Simulation summary

La2YLuO6 (P-6m2) by SevenNet-l3i5+D3(BJ) (machine-learned potential) → C44 27.46 GPa, highest Γ-point phonon frequency of the simulation cell 638.0 cm⁻¹, ν_VRH 0.344, isotropic aggregate VP 5.236 km s⁻¹, transverse elastic wave velocity in the polycrystal 2.553 km s⁻¹, Debye temperature (elastic) 314.8 K
SrPbF6 (R-3m) by TASK → electron effective mass m* 0.92 m_0
Pb3SnS2Se2 (Cmmm), under 4 GPa by LDA (remark: without LO-TO splitting) → maximum zone-center phonon frequency (no LO-TO splitting) 236 cm⁻¹
CuCdSn2Sb4 (I-4) by PET-OMat-S (machine-learned potential) → average volume per atom 33.2 Å^3/atom
β-Sn (I4_1/amd), under uniaxial strain of -3.6% in the [100] direction by TM → density of electronic states g(E) within roughly 0.2 eV on either side of the Fermi level 0.448 states/eV per atom, average vF 13.25 10⁵ m/s, uniaxial stress σ (positive in tension) -0.686 GPa
InB3N4 (P-4m2) by HSE → C13 168.7 GPa, C33 639.5 GPa, C44 171.1 GPa, ν_VRH 0.231, isotropic aggregate VP 10.21 km s⁻¹, transverse elastic wave velocity in the polycrystal 6.042 km s⁻¹
AuSn (P-6m2) by HSE12s → computed electronic band gap 0.00 eV [experiment: AuSn (B8_1, P63/mmc): band gap = 0 eV (a metal, no gap)]
YAgOSe (P4/nmm), in the LaAgOSe lattice by GGA-PBEsol → computed Eg^dir 0.765 eV
NiAs-type SnCu (P6_3/mmc), -1.2% biaxial strain parallel to (10-10) by HSE (remark: doubtful: the k-mesh, or the interpolation on it, may be too coarse) → density of electronic states g(E) within roughly 0.2 eV on either side of the Fermi level 0.260 states/eV per atom, average vF 13.41 10⁵ m/s
Y2CBr2 (R-3m), +1.2% shear strain between [11-20] and [0001] by rVV10 → strain energy 0.115 meV/atom, shear stress 0.127 GPa
Mn8SeTe7 (P3m1), in the Zn8SeTe7 lattice by LDA → computed electronic band gap 0.00 eV
NiIn2 (Fm-3m) by SCAN+rVV10 → computed electronic band gap 0.00 eV
SrAl4S7 (C2/c), +2% uniaxial strain along [010] by r²SCAN → strain energy 1.813 meV/atom, uniaxial stress σ (positive in tension) 1.187 GPa
Mg3HgS4 (P-43m), under 4 GPa by GW (G0W0 from PBE) → computed electronic band gap 3.44 eV
hexagonal TiB2 by r²SCAN+D3(BJ) → average volume per atom 8.4 Å^3/atom [experiment: volume = 8.55 Å³/atom (diffraction)]
MoAlGe (P3_212), in the MoSiGe lattice by HSE → density of electronic states g(E) within roughly 0.2 eV on either side of the Fermi level 0.463 states/eV per atom
ZnInGaTe2S2 (P1) by HSE → enthalpy of formation -0.63 eV per atom
chalcopyrite-type ZnGeP2 by v2-sregTM → computed electronic band gap 1.29 eV [experiment: band gap = 2.2 eV]
Rb2KAu3Bi2 (R-3m), at 2 GPa by r²SCAN (remark: doubtful) → mean high-frequency relative permittivity 10.52, zero-frequency electronic refractive index (directional average) 3.243
CaGa4P4S (R3m) by GGA-PBEsol (remark: without LO-TO splitting) → maximum zone-center phonon frequency (no LO-TO splitting) 382 cm⁻¹
SnHg2ZnTe4 (R3m) by GGA-PBEsol (remark: doubtful: the gap is so narrow that the bands may be inverted) → hole eff. mass (directional harmonic avg.) 0.378 m_0
AuPS2 (Pm) by r²SCAN+D4 → electron effective mass m* 0.35 m_0
hexagonal delafossite YCuO2 by LAK (remark: doubtful: it includes the strain energy of another functional's geometry) → enthalpy of formation -2.73 eV per atom
PtPdCo3Ni (R3m) by GGA-PBEsol → ν_VRH 0.333, isotropic aggregate VP 5.277 km s⁻¹, transverse elastic wave velocity in the polycrystal 2.639 km s⁻¹, Debye temperature (elastic) 384.8 K
Nb2Mo2V3CrC4 (I4mm) by AM05 (remark: doubtful: it includes the strain energy of another functional's geometry) → enthalpy of formation -0.30 eV per atom
Zn4S3Se (P-4m2), under 4 GPa by DD-r²SCANH+SOC → computed electronic band gap 3.68 eV
CaTa2O6 (P4/mmm), in the SrTa2O6 lattice by DD-RSH-CAM → computed electronic band gap 4.32 eV [experiment: unstrained CaTa2O6 (phase not stated): band gap = 4.0 eV]
Au2In2SnSb (R3m) by HSE → average volume per atom 24.8 Å^3/atom
Ga2AlBN4 (R3m) by AM05 → average volume per atom 9.8 Å^3/atom
TiTaGaC (P-3m1), +3% biaxial strain parallel to (0001) by HISS → computed electronic band gap 0.00 eV
InGaAl2Sb3As (Cm) by GGA-PBEsol → B0 54 GPa
Ga4PAs2Sb (I-4) by PBEsol0 → computed electronic band gap 1.72 eV